SrCaF4 (space group P4/nmm), 2 + 2 superlattice by DFT (PBEsol) → mean lattice thermal conductivity at 300 K 4.213 W/(m K), lattice thermal conductivity across the c axis at 300 K 4.615 W/(m K), lattice thermal conductivity along the c axis at 300 K 3.410 W/(m K), mean lattice thermal conductivity at 300 K with a single isotope of each element 4.219 W/(m K) [measured: SrCaF4 (alloy, Fm-3m): thermal conductivity 3.38 W/(m K) (295 K)]
CaFI (space group P4/nmm) by DFT (PBEsol) → mean electron mass 0.60 electron masses
TlAgSe (space group P4/nmm) by DFT (PBEsol) (remark: doubtful: the gap is so narrow that the bands may be inverted) → mean electron mass 0.13 electron masses
CuAgAl10 (space group C2/m) by MACE-MPA-0 (machine-learned potential) → shear modulus (Hill average) 27.64 GPa, Young's modulus (Hill average) 74.97 GPa, highest zone-centre vibration of the computed cell 286.6 cm⁻¹, energy of mixing from AgAl5 and CuAl5 in the P-3m1 structure 4.066 meV/atom, Poisson's ratio (Hill average) 0.356, longitudinal speed of sound in a polycrystal 5.713 km/s
Pb3SnSeTe3 (space group P4/mmm), +3% biaxial strain in the (001) plane by DFT (PBEsol) → energy relative to the unstrained cell 21.98 meV/atom, mean in-plane stress, positive in tension 3.402 GPa
BaSrAu (space group P2/m) by MS0 (remark: doubtful) → energy of mixing from Ba2Au and Sr2Au in the P-3m1 structure 3.490 meV/atom
CdHgZn2S4 (space group I-4) by r2SCAN+D3(BJ) → calculated band gap 1.47 eV
TlInTeS4 (space group I-4) by DFT (PBEsol) → transverse speed of sound in a polycrystal 1.528 km/s, elastic Debye temperature 170.1 K
TaVIr2O8 (space group Immm), -1% biaxial strain in the (001) plane by r2SCAN+rVV10 → calculated band gap 0.00 eV
sulfurous anhydride (space group P21), at 3 GPa by r2SCAN+D3(BJ) (remark: without LO-TO splitting) → top optical phonon 1308 cm⁻¹ [measured: SO2 (Aea2) at ambient pressure: highest zone-centre phonon 1322 cm⁻¹ (infrared absorption)]
GaAl3As4 (space group P3m1), on the lattice of InAl3As4 by GFN1-xTB (tight binding) (remark: without LO-TO splitting) → top optical phonon 347 cm⁻¹
HfSi7 (space group Fm-3m) by r2SCAN meta-GGA → energy of formation 0.36 eV per atom
delafossite InCuO2 (space group R-3m) by r2SCAN meta-GGA → density 6.348 g/cm³, mean distance to the nearest neighbour 1.924 Å, lattice constant a 3.311 Å, lattice constant c 17.38 Å, mean distance from In to its 6 nearest neighbours 2.187 Å [measured: a = 3.29, c = 17.39 Å (3-layer polytype, powder)]
Mg3InAlS6 (space group R3m) by HSE06+D3(BJ) → calculated band gap 1.62 eV
Nb6Pt3CuNi2 (space group C2/m), at 10 GPa by r2SCAN-L → density of states within about 0.4 eV of the Fermi level 0.661 states/eV per atom
Zn2InNO2 (space group Cmc21) by MACE-MPA-0 (machine-learned potential) → shear modulus (Hill average) 37.49 GPa, Young's modulus (Hill average) 100.4 GPa, Poisson's ratio (Hill average) 0.339, longitudinal speed of sound in a polycrystal 5.090 km/s, transverse speed of sound in a polycrystal 2.512 km/s, elastic Debye temperature 351.9 K
ScTiAu2 (space group P4/mmm) by r2SCAN+rVV10 → net moment 0.37 μB per atom
AgIn2BiI6 (space group R3) by TPSS (remark: doubtful: it includes the strain energy of another functional's geometry) → energy of formation -0.45 eV per atom
Sn4TiS4Se6 (space group P3m1), at 4 GPa by DFT-LDA → volume 20.8 Å³ per atom
Fr2Mn2BrCl5 (space group Amm2), +2.4% uniaxial strain along [100] by HSE06 hybrid DFT (remark: not the ground state; without LO-TO splitting) → top optical phonon 259 cm⁻¹
CuAg (space group Pmmn) by HSE06 hybrid DFT → bulk modulus 102 GPa
La2BCl (space group R-3m) by MACE-MPA-0 (machine-learned potential) (remark: without LO-TO splitting) → top optical phonon 301 cm⁻¹
Sc2ZnSiO6 (space group R3) by LDA+U (remark: without LO-TO splitting) → top optical phonon 718 cm⁻¹
TiWSe2Te2 (space group P3m1) by r2SCAN+rVV10 → density 7.437 g/cm³, mean distance to the nearest neighbour 2.615 Å, lattice constant a 3.507 Å, lattice constant c 13.51 Å, mean distance from the Ti site to its 6 nearest neighbours 2.652 Å